Formula	Symmetry	Case	Method	Remark	Result	measured
rhombohedral MgSrS₂O₈	R3̄	substitutional nitrogen on the oxygen site (3-fold site), substituted fraction x = 1/24	hybrid DFT (HSE06)	-	computed largest eigenvalue gap in the neighborhood of the Fermi level 4.072 eV; computed occupied-unoccupied gap 3.038 eV; total magnetization of the cell 1 Bohr magnetons; highest spin moment of any atom 0.546 Bohr magnetons	-
MgCd2Zn3Te6	Pm	-	hybrid DFT (HSE06)	-	computed largest eigenvalue gap in the neighborhood of the Fermi level 1.897 eV; computed occupied-unoccupied gap 1.897 eV	-
Ba2BiNbO6	I4/m	neutral Nb-on-Bi antisite, 40-atom cell	HISS	doubtful	computed largest eigenvalue gap in the neighborhood of the Fermi level 1.586 eV	Ba2BiNbO6 (double perovskite, R-3): band gap 2.8 eV (film, 300 K, UV-vis-NIR absorption)
orthorhombic Ga₂Se₃	Imm2	neutral vacancy on the selenium sublattice (3-fold site), 45 atoms/cell	DFT (r2SCAN)	-	computed largest eigenvalue gap in the neighborhood of the Fermi level 0.325 eV; computed occupied-unoccupied gap 0.325 eV	undoped Ga2Se3 (phase not stated): band gap 2.0 eV
chalcopyrite ZnSiP2	I-42d	Pb substituting for Si, 1 in 8	TM	-	computed largest eigenvalue gap in the neighborhood of the Fermi level 1.229 eV; computed occupied-unoccupied gap 1.229 eV	undoped ZnSiP2 (I-42d): band gap 2.07 eV (experimental pseudodirect gap quoted from Landolt-Börnstein)
orthorhombic TlLiSSe	I2₁2₁2₁	neutral vacancy on the sulfur sublattice, 32 atoms/cell	hybrid DFT (HSE06)	-	computed largest eigenvalue gap in the neighborhood of the Fermi level 1.646 eV; computed occupied-unoccupied gap 1.646 eV	-
orthorhombic Zn₂CdTe₃	C222₁	neutral vacancy on the tellurium sublattice (next to 2 Cd and 2 Zn), 24 atoms/cell	MS-PBEl	-	computed largest eigenvalue gap in the neighborhood of the Fermi level 1.489 eV; computed occupied-unoccupied gap 1.489 eV	-
tetragonal Al₃CuP₂Se₂	P4̄m2	-	RS-DDH	-	computed largest eigenvalue gap in the neighborhood of the Fermi level 2.011 eV; computed occupied-unoccupied gap 2.011 eV	-